DFT results

## Pd4Ni (I4/mmm), -1% uniaxial strain along [110]
DFT-PBEsol results
mean atomic volume: 13.8 Å^3/atom

## TiNbMo2 (#6)
DFT-HSE06 results
remark: doubtful: it includes the strain energy of another functional's geometry
E_f: -0.06 eV per atom

## W5Mo4 (#139), -3% biaxial strain in the (100) plane
DFT-r2SCAN results
mean atomic volume: 15.2 Å^3/atom

## SrGa4O7 (#15)
DFT-r2SCAN results
remark: without LO-TO splitting
ω_max(Γ): 829 cm^-1

## Cd3HgF8 (#6)
DFT-PBEsol results
mean atomic volume: 12.3 Å^3/atom

## PNO (#24), -0.8% uniaxial strain along [100]
r2SCAN+D4 results
strain-induced change in total energy: 0.247 meV per atom
applied uniaxial stress (σ > 0 for tension): -0.822 GPa

## cubic rubidium hexabromotellurate
DD-r2SCANH results
theoretical E_g: 3.54 eV
experiment: optical gap = 2.19 eV (optical)

## CdGa4Bi4S (#160)
DFT-HSE06 results
theoretical E_g: 0.00 eV